{"formula": "orthorhombic AgTaO3", "xc": "DFT-HSE06", "calculated least direct gap [eV]": 3.36, "density [g/cm³]": 9.19, "energy above competing phases [meV/atom]": 9, "experiment": "AgTaO3 (perovskite type): density 9.244 g/cm³ (X-ray cell volume)"}
{"formula": "Ba3SiO5", "sg": "I4/mcm", "xc": "DFT-r2SCAN", "calculated least direct gap [eV]": 4.03}
{"formula": "YB3O6", "sg": "C2/c", "xc": "DFT-HSE06", "calculated least direct gap [eV]": 7.67, "calculated band gap with spin-orbit coupling [eV]": 7.49}
{"formula": "enargite-type Cu3PSe4", "xc": "DFT-HSE06", "calculated least direct gap [eV]": 1.07, "calculated band gap with spin-orbit coupling [eV]": 1.01, "experiment": "optical gap 1.4 eV (at room temperature, by diffuse reflectance, on a powder)"}
{"formula": "Ti3GeO8", "sg": "P2/m", "xc": "DFT-HSE06", "calculated least direct gap [eV]": 3.20}
{"formula": "SrSiO3", "sg": "P-1", "xc": "HSEsol", "calculated least direct gap [eV]": 6.23, "density [g/cm³]": 3.92, "energy above competing phases [meV/atom]": 16, "experiment": "SrSiO3 (monoclinic, C2/c): density 3.65 g/cm³"}
{"formula": "polar orthorhombic ZrO2", "xc": "DFT-HSE06", "calculated least direct gap [eV]": 5.64, "calculated band gap with spin-orbit coupling [eV]": 5.49, "experiment": "ZrO2 (monoclinic, P21/c): smallest direct gap 5.3 eV (electron energy loss spectroscopy); ZrO2 (phase not stated): band gap 5.8 eV"}
{"formula": "Sr2MgTeO6", "sg": "C2/m", "xc": "DFT-HSE06", "calculated least direct gap [eV]": 4.64}
{"formula": "AgZn2InTe4", "sg": "I-42m", "xc": "DFT-HSE06", "calculated least direct gap [eV]": 1.53, "calculated band gap with spin-orbit coupling [eV]": 1.25}
{"formula": "Zn3Mo2O9", "sg": "P2_1/m", "xc": "DFT-r2SCAN", "calculated least direct gap [eV]": 3.35}
{"formula": "Ir3Si5", "sg": "P21/c", "xc": "DFT-r2SCAN", "calculated least direct gap [eV]": 1.11}
{"formula": "CdIn2GeN4", "sg": "I-42m", "xc": "DFT-HSE06", "calculated least direct gap [eV]": 1.15}
{"formula": "Li2ZnSnS4", "sg": "Pmn2_1", "xc": "DFT-HSE06", "calculated least direct gap [eV]": 3.02, "calculated band gap with spin-orbit coupling [eV]": 3.02, "experiment": "Li2ZnSnS4 (Pc): band gap 2.87 eV (powder, diffuse reflectance)"}
{"formula": "orthorhombic La2TiO5", "xc": "DFT-HSE06", "calculated least direct gap [eV]": 5.33, "calculated band gap with spin-orbit coupling [eV]": 5.19, "density [g/cm³]": 5.47, "energy above competing phases [meV/atom]": -38, "experiment": "density 5500 kg/m³"}
{"formula": "zircon-type ScAsO4", "sg": "I4_1/amd", "xc": "DFT-HSE06", "calculated least direct gap [eV]": 6.02, "calculated band gap with spin-orbit coupling [eV]": 6.02}
{"formula": "Cu2HgSnTe2S2", "sg": "C2", "xc": "DFT-HSE06", "calculated least direct gap [eV]": 0.56, "calculated band gap with spin-orbit coupling [eV]": 0.47}